crystal & symmetry & case & theory & remark & computed band gap [eV] & expt. \\
\hline
LiNCO & Cm & - & PBE0@PBE & - & 6.98 & - \\
trisilicon tetranitride (Si3N4) & - & (0001)-oriented slab, about 7 Å thick, with Sb for the outermost N & HSE06@PBE & - & 2.38 & - \\
gamma-indium(II) selenide & R3m & isolated sheet, 3 layers & PBE+D3(BJ) & - & 0.77 & InSe (gamma, layered, R3m): optical gap = 1.9 eV (few layers, 2 layers, photoluminescence) \\
Lu3YO6 & Pm & - & r²SCAN & - & 4.90 & - \\
ZrN & - & (10-10) film, about 8 Å thick, with Nb for the outermost Zr & rev-vdW-DF2 & - & 0.00 & - \\
half-Heusler ScAuSn & F-43m & (110) surface, 9.1 Å film & PBEsol & - & 0.00 & - \\
TlAlPAs & P3m1 & (11-20) surface, 4.1 Å film & GLLB-SC & - & 2.92 & - \\
W2Se3Te & P21/m & sheet, 2 layers & HSE06 & - & 1.52 & - \\
AlGaHfMoO8 & Cm & - & SCAN & - & 1.96 & - \\
PbSnSeTe & R3m & (11-20) surface, 8.8 Å film & HSEsol & - & 1.14 & - \\
GeBiSbSe4 & R3m & sheet, 2 layers & HSEsol & doubtful: the step to a band edge, which was taken from another method's bands, may not hold here & 0.00 & - \\
CdInS2Br & C2/m & - & HSE06@PBE & - & 2.25 & - \\
TaPbSe2 & P-6m2 & (11-20) surface, 5.1 Å film & PBEsol & - & 0.00 & bulk TaPbSe2 (P-6m2): band gap = 0 eV (a metal, no gap) \\
ScSbSeTe2 & R3m & - & LDA & - & 0.00 & - \\
WMo2Si6 & C222 & (001) surface, 6.6 Å film & optB86b-vdW & - & 0.00 & - \\
Ta2NbSi6 & C222 & (001) surface, 19.7 Å film & PBEsol & - & 0.00 & - \\